DFT results

Compound, Space group, Case, Theory, Remark, Result, observed
SrCaPd4Sn2, P-6m2, "Ga substituting for Sn, 1 in 8", DFT (r2SCAN), -, density of states within about 0.4 eV of the Fermi energy 0.471 states/eV per atom, -
Ca5Cu2In, Fmmm, "neutral Ca vacancy (9-fold site), 32-atom cell", hybrid DFT (HSE06), -, density of states within about 0.4 eV of the Fermi energy 0.513 states/eV per atom, -
MgSnP2O8, C2/m, "point defect As_{P}, 1 in 6", hybrid DFT (HSE06), -, lattice parameter a 7.993 angstrom; unit cell dimension b 5.298 angstrom; cell length c 6.631 angstrom; avg. dopant–NN distance (4 neighbors) 1.677 angstrom; change in cell volume per atom 1.405 %, -
VGe2, P6222, -, OFR2, -, density of states within about 0.4 eV of the Fermi energy 0.516 states/eV per atom, -
K4Pd2TeSe3, Cm, -, hybrid DFT (HSE06), -, compression modulus 27 GPa, -
Sc4MoAl3, I4/mmm, "point defect Sc_{Al}^{0} (8-fold site), 32-atom cell", v2-sregTM, -, density of states within about 0.4 eV of the Fermi energy 0.645 states/eV per atom, -
Nb2Ru, -, "thin film exposing the (001) face, about 10 Å thick, with Ta for the outermost Nb", WC, -, density of states within about 0.2 eV of the Fermi energy 1.391 states/eV per atom, -
CeCuOTe, P4/nmm, -, MACE-MPA-0 (machine-learned potential), -, formation energy from the elements -1.86 eV atom⁻¹, -
DyNi2Si2, I4/mmm, "(100) surface plane, 5.9 Å film", DFT (PBEsol), -, density of states within about 0.2 eV of the Fermi energy 1.807 states/eV per atom; spin polarisation of the electronic states near the Fermi level -66.97 %; largest local magnetic moment (spin contribution) 4.747 Bohr magnetons, -
AmOCl, P4/nmm, "(100) surface plane, 9.9 Å film", DFT (PBEsol), doubtful, electron work function 4.03 eV, -
Zr4CoGa, P4/mcc, -, DFT (LDA), -, density of states within about 0.4 eV of the Fermi energy 1.290 states/eV per atom, -
Rb3AuI2, I4/mmm, "(100) surface, 10.2 Å film", r2SCAN+D4, -, CBM depth below vacuum 1.78 eV, -
CsCl-type YZn, -, -, PET-OMAD-S (machine-learned potential), -, mean atomic volume 21.8 Å³/atom, volume = 22.56 Å³/atom (diffraction)
Ca4MgTe5, Immm, -, SevenNet-0 (machine-learned potential), -, formation energy from the elements -1.48 eV atom⁻¹, -
LaTeSe2O, P4/nmm, "(100) surface plane, 8.2 Å film", DFT (PBEsol), -, electron work function 4.54 eV, -
CdSnSCl2, Cmcm, "2D sheet, 1 layer", rVV10, -, formation energy from the elements -0.92 eV atom⁻¹, -
LaRuIn, P31m, "point defect La_{Ru}^{0} (next to 3 In and 6 La), 27-atom cell, from the pure elements", r2SCAN+SOC, -, formation enthalpy 0.97 eV, -
CsKLiAlH6, F-43m, -, DFT (r2SCAN), -, electron effective mass m* 0.46 m₀, -
Fe5Sn7, I4mm, -, r2SCAN+rVV10, -, density of states within about 0.4 eV of the Fermi energy 0.519 states/eV per atom; spin polarisation of the electronic states near the Fermi level -16.93 %; largest local magnetic moment (spin contribution) 2.655 Bohr magnetons, -
HPbOI, Pnma, "point defect Sb_{Pb}, 12.5% Sb", DFT (r2SCAN), -, net spin magnetization integrated over the cell 1 Bohr magnetons; largest local magnetic moment (spin contribution) 0.181 Bohr magnetons, -
YbMnSb2, P4/nmm, -, BEEF-vdW, "doubtful: the pseudopotential, basis or grid may have caused an error; 4f moments left out", largest local magnetic moment (spin contribution) 3.595 Bohr magnetons, "YbMnSb2 (orthorhombic Pnma): ordered moment = 3.17 μB (single crystal, for Mn, single-crystal neutron diffraction)"
PtSeTe, C2/m, "point defect v_{Se}^{0}, 36-atom cell, from the pure elements", hybrid DFT (HSE06), doubtful: it includes the strain energy of another functional's geometry, formation enthalpy 1.70 eV, -
foordite (SnNb2O6), -, "(001) surface plane, 8.3 Å film", optPBE-vdW, -, ionization potential (IP) 7.04 eV, -
Cd2Ga8Sb8TeS, Pm, -, SG4, -, formation energy from the elements -0.13 eV atom⁻¹, -
La2AsN, P4/mmm, -, DFT (PBEsol), -, mean atomic volume 23.8 Å³/atom, -
Pb2SrCaTe4, P2/m, -, MACE-MPA-0 (machine-learned potential), -, Debye temperature from elastic wave velocities 187.6 K, -
Pd5Ni, R32, -, DFT (PBEsol), without LO-TO splitting, highest phonon wavenumber at q = 0 (without LO–TO splitting) 238 cm^-1, -
Ta2NbMoSe8, P-6m2, "point defect Mo_{Ta}^{0}, 36-atom cell", rev-vdW-DF2, -, density of states within about 0.4 eV of the Fermi energy 0.536 states/eV per atom, -
Mn4AlGe, Pmc21, -, HISS, -, density of states within about 0.4 eV of the Fermi energy 0.333 states/eV per atom; spin polarisation of the electronic states near the Fermi level -25.03 %; largest local magnetic moment (spin contribution) 4.077 Bohr magnetons, -
Cs3CuF6, P-1, "point defect v_{F}^{0} (site 3 of 3), 30-atom cell, from the pure elements", SevenNet-0 (machine-learned potential), doubtful, formation enthalpy 1.54 eV, -
Ga2PAs, P1, "point defect Ge_{Ga} (site 3 of 4), under +2% of biaxial strain in the (010) plane ({110} on the underlying cubic axes), 1 in 16", hybrid DFT (HSE06), -, theoretical widest gap in the density of states around EF 1.273 eV; theoretical energy gap between occupied and unoccupied states 0.000 eV, "undoped Ga2PAs (alloy, F-43m): band gap = 2.0 eV (300 K)"
PtAg2, P2/m, "(001) surface plane, 12.3 Å film", DFT (r2SCAN), -, theoretical energy band gap 0.00 eV, -